Within rSCAN, BaZrIrAl (F-43m) is found to have a formation energy from the elements of 0.05 eV/atom.
Within r2SCAN+D3(BJ), NbMo3S7Se (#156) is found to have a volume per atom of 18.6 A^3/atom.
Within r2SCAN, Ti3Cu4SiGe (#174) is found to have a volume per atom of 13.8 A^3/atom.
GaSbSe (#8) was studied in GLLB-SC (remark: doubtful), where its electron effective mass m* equals 0.21 m_0.
C8H18N2Te4 (#12) (at 2 GPa) was studied in HSE06+D3(BJ), where its volume per atom equals 10.8 A^3/atom.
Experimentally, USiS (P4/nmm) has a volume of 19.59 Å³/atom (diffraction). USiS (#129) was studied in r2SCAN (remark: doubtful), where its volume per atom equals 20.2 A^3/atom.
Within SevenNet-l3i5 (machine-learned potential), Zr4B2SbS (P-6m2) is found to have a volume per atom of 17.8 A^3/atom.
Within HSE06+D3(BJ), C4H8N10O8 (#2) (+3% (001) biaxial strain) (remark: doubtful) is found to have an electron effective mass m* of 5.76 m_0.
LaNiRuSn2 (#129) was studied in HSE06, where its average DOS within approximately ±0.2 eV of the Fermi level equals 0.407 states/eV per atom.
Within SevenNet-0 (machine-learned potential), SrIr3Al2 (#191) is found to have a lowest ω_opt(Γ) (< 0 if imaginary) of -113.9 cm⁻¹.
Within HISS, ScRu2BP (#63) (using the YRu2BP cell parameters) is found to have a theoretical energy band gap of 0.00 eV.
L12 Au3Cu was studied in LAK, where its avg. Fermi velocity vF equals 9.609 10⁵ m/s.
Within r2SCAN, Mn3Co4Ga (I41/amd) is found to have a formation energy from the elements of -0.20 eV/atom.
Ca2Zn6SiGe (Amm2) was studied in r2SCAN, where its formation energy from the elements equals -0.37 eV/atom.
Within HSE06, LiAgCrO4 (#82) (uniaxial strain ∥ [001]: +1.2%) is found to have a length of lattice vector a of 5.059 Å, a c of 8.215 Å, a mass density of 3.645 g/cm3, a mean nearest-neighbour (NN) spacing of 1.786 Å, a smallest first-neighbour distance of oxygen of 1.636 Å and a first-shell O bond distance (max.) of 1.636 Å.
Within r2SCAN, ZnAlNO (#26) is found to have an electron effective mass m* of 0.27 m_0.
Within HSE06, Pb3SnS4 (#65) is found to have a volume per atom of 26.1 A^3/atom.
Within LDA, Sc2Sn2O7 (#12) is found to have a formation energy from the elements of -2.67 eV/atom.
Pb2BiNbO6 (#146) was studied in LDA, where its orientationally averaged effective hole mass (harmonic average) equals 0.667 m_0.
Within HSE06, Ta2Ru7Co (#156) is found to have a theoretical energy band gap of 0.00 eV.
HoCoC (#131) was studied in PBEsol, where its length of lattice vector a equals 3.573 Å, its c equals 6.777 Å, its mass density equals 9.053 g/cm3, its mean nearest-neighbour (NN) spacing equals 2.012 Å, its smallest first-neighbour distance of cobalt equals 1.787 Å and its first-shell Co bond distance (max.) equals 1.787 Å.
UAgGa (#194) was studied in PBEsol+D3(BJ)-ATM, where its formation energy from the elements equals 0.05 eV/atom.
Within PBEsol, IrRh6Cd (P4/mmm) is found to have an elastic stiffness constant C44 of 148.2 GPa, a VRH Poisson's ratio of 0.281, a vL (polycrystal) of 5.679 km s⁻¹, a polycrystalline transverse sound velocity of 3.135 km s⁻¹ and a Debye temperature from elastic constants of 430.0 K.
Within r2SCAN, B4SbAsP2 (#6) (strained +3% in shear between [010] and [001]) is found to have a theoretical energy band gap of 0.45 eV.